Formula & Symmetry & System & Functional & Volume [Å^3/atom] & experiment \\
\hline
cubic perovskite europium titanate & - & pressure: 12 GPa & PET-OMat-S (machine-learned potential) & 11.5 & EuTiO3 (Pm-3m) at ambient pressure: volume = 11.91 Å³/atom (diffraction) \\
MgAl2O4 & Imma & - & vdW-DF & 9.8 & MgAl2O4 (Fd-3m): volume = 9.45 Å³/atom (diffraction) \\